Simulation summary

HSE06 gives YNi2TaO6 (space group R3, no. 146) (keeping the ScNi2TaO6 lattice) a theoretical E_g (direct) of 4.807 eV, a VRH shear modulus G of 74.08 GPa, an isotropic Young's modulus in the Voigt–Reuss–Hill (VRH) scheme of 198.8 GPa, a C11 of 323.2 GPa, a C12 of 186.9 GPa and a C13 of 156.3 GPa.
mBEEF gives Al7AsSb6 (space group I-4m2, no. 119) a theoretical E_g (direct) of 1.448 eV.
MN15 gives Te2SeSO8 (space group Cm, no. 8) (ε_[010] = -0.5%, uniaxial) a theoretical E_g (direct) of 6.319 eV.
HSE06+D3 predicts that C4H12Si (space group Pnma, no. 62) (4 GPa) has a theoretical E_g (direct) of 7.939 eV.
HSE06 predicts that Mg3Zn3S5Se (space group P1, no. 1) (+2.4% [100] uniaxial strain, lateral dimensions fixed) has a theoretical E_g (direct) of 3.554 eV, an E(ε) − E(0) of 3.615 meV/atom and a uniaxial stress (tension positive) of 2.351 GPa.
r2SCAN predicts that Cd2HgZnS4 (space group Pm, no. 6) (+3% isotropic strain within the (001) plane) has a theoretical E_g (direct) of 1.005 eV.
HSE06@PBE gives SnGe2SeTe2 (space group Cm, no. 8) (+1.5% [010] uniaxial strain, lateral dimensions fixed) a theoretical E_g (direct) of 0.786 eV.
HSEsol gives NiPS3 (nickel thiophosphate) (space group C2/m, no. 12) (ε_[100] = +3%, uniaxial) a theoretical E_g (direct) of 2.802 eV and a maximum atom-resolved spin moment of 1.486 μ_B. Experiment gives unstrained NiPS3 (C2/m) a band gap of 1.6 eV and an ordered moment of 1.05 μB (for Ni, by neutron diffraction).